Calculated properties

## SnSi3Ge4 (Pmm2), +2% biaxial strain in the (001) plane
LDA results
strain-induced change in total energy: 7.078 meV/atom
mean in-plane stress σ_∥ (positive = tensile): 2.457 GPa

## wurtzite CdSe (P63mc), +0.8% biaxial strain in the (0001) plane
PW91 results
wavenumber of the lowest-lying optical phonon at the Brillouin zone centre (negative if imaginary): 29.74 cm-1

## FeGe3SeSTe2 (Pm)
PET-OMat-S (machine-learned potential) results
remark: not the ground state; without LO-TO splitting
maximum zone-center phonon frequency (no LO-TO splitting): 258 cm-1

## InGa3Al2N6 (Cm), +2% uniaxial strain along [010], other dimensions held
PBE results
calculated band-gap energy: 1.63 eV

## MoIrO6 (P4/mmm), at 20 GPa
rSCAN results
DOS at the Fermi level: 0.295 states/eV per atom

## CuCrO4, freestanding sheet
WC results
remark: doubtful
net magnetic moment μ: 0.04 μ_B/atom

## Co4InGa (P-6m2)
MACE-MPA-0 (machine-learned potential) results
wavenumber of the lowest-lying optical phonon at the Brillouin zone centre (negative if imaginary): -108.3 cm-1

## YIn2Cu3O6 (C2/m)
PBEsol results
smallest first-neighbour distance of indium: 2.191 Å
longest In–X distance (X = first-shell neighbor): 2.194 Å

## Li2ZnSnS4 (I-4)
MACE-MPA-0 (machine-learned potential) results
B_0: 38 GPa

## wurtzite HgTe, +1.5% biaxial strain in the (11-20) plane
PBEsol results
wavenumber of the lowest-lying optical phonon at the Brillouin zone centre (negative if imaginary): 19.07 cm-1

## NaLiV2O6 (C2/c), +2% biaxial strain in the (001) plane
PET-OMat-S (machine-learned potential) results
average volume per atom: 14.9 Å³/atom
lab value: unstrained NaLiV2O6 (C2/c): volume = 13.27 Å³/atom (diffraction)

## Sc2In2AlN5 (R3m)
PBEsol results
calculated smallest valence-to-conduction band gap at the same k-point: 1.509 eV

## Al4NSb3 (Amm2)
LDA results
density: 4.460 g/cm³
mean NN distance: 2.269 Å
cell parameter a: 3.969 Å
b-axis length: 8.246 Å
c-axis lattice parameter: 11.09 Å

## fluorite CdF2, -4.5% uniaxial strain along [110]
PBEsol+SOC results
electron effective mass: 0.37 mₑ
lab value: unstrained CdF2 (Fm-3m): electron mass = 0.4 m_e

## RuNbN2 (P3m1), at 9 GPa
SCAN results
density of electronic states g(E) within roughly 0.2 eV on either side of the Fermi level: 0.365 states/eV per atom
average electron speed at the Fermi level: 5.701 10⁵ m/s

## Th5Sb3 (P63/mcm), at 4 GPa
r²SCAN+D3(BJ)-ATM results
average volume per atom: 29.1 Å³/atom

## GaAlN2 (R3m), +1.5% uniaxial strain along [11-20], other dimensions held
PBEsol results
static dielectric constant: 9.5

## Co2Ni3Si10 (Immm)
optB88-vdW results
density of electronic states g(E) within roughly 0.4 eV on either side of the Fermi level: 0.169 states/eV per atom

## Ni2In-type Cu2In
AM05 results
ΔH_f: 0.09 eV per atom
lab value: formation enthalpy = -24 kJ/mol (η)

## cubic perovskite KCdF3, at 3 GPa
LDA results
average volume per atom: 15.4 Å³/atom
lab value: KCdF3 (Pnma) at ambient pressure: volume = 16.13 Å³/atom (diffraction)

## Ba2TiPbO6 (P4/mmm)
PBEsol results
density: 7.317 g/cm³
mean NN distance: 2.180 Å
cell parameter a: 4.149 Å
c-axis lattice parameter: 8.249 Å
average nearest-neighbor distance at the 12-coordinate Ba site: 2.929 Å

## CaAl2Si2-type BaCd2As2
PBE results
isotropic shear modulus μ (Hill approximation): 26.34 GPa
aggregate Young's modulus Y (VRH): 65.99 GPa
second-order elastic constant C11: 85.99 GPa
second-order elastic constant C12: 25.72 GPa
second-order elastic constant C13: 25.23 GPa

## CsCrP2Se7 (C2)
revPBE results
calculated band-gap energy: 0.83 eV

## In2Ga2SeTe3 (Fmm2), -1.5% biaxial strain in the (100) plane
HSE06 results
calculated smallest valence-to-conduction band gap at the same k-point: 0.817 eV

## OsRu3B8 (Amm2)
SevenNet-l3i5 (machine-learned potential) results
wavenumber of the lowest-lying optical phonon at the Brillouin zone centre (negative if imaginary): 113.7 cm-1

## BN (F-43m)
HSE03 results
calculated smallest valence-to-conduction band gap at the same k-point: 10.25 eV
lab value: BN (hexagonal (h-BN), P63/mmc): smallest direct gap = 6.4 eV (film, 300 K, photocurrent spectroscopy)

## Pb5HgTe6 (P-6m2)
PBEsol results
remark: doubtful: it includes the strain energy of another functional's geometry
ΔH_f: -0.17 eV per atom

## InGaS2, freestanding sheet
HSE06@PBE results
remark: doubtful
E_vac − E_CBM: 3.76 eV

## Si2GeSn (P3m1), -1.5% biaxial strain in the (0001) plane
GFN1-xTB (tight binding) results
strain-induced change in total energy: 3.398 meV/atom
mean in-plane stress σ_∥ (positive = tensile): -1.315 GPa

## Al8C3Sn3 (C2/m)
r2SCAN results
density of electronic states g(E) within roughly 0.4 eV on either side of the Fermi level: 0.225 states/eV per atom

## Zn3Se2Te (P63mc)
PBE results
calculated smallest valence-to-conduction band gap at the same k-point: 0.606 eV

## Co4FePt3 (I4/mmm), +3% biaxial strain in the (001) plane
PBEsol results
average volume per atom: 12.7 Å³/atom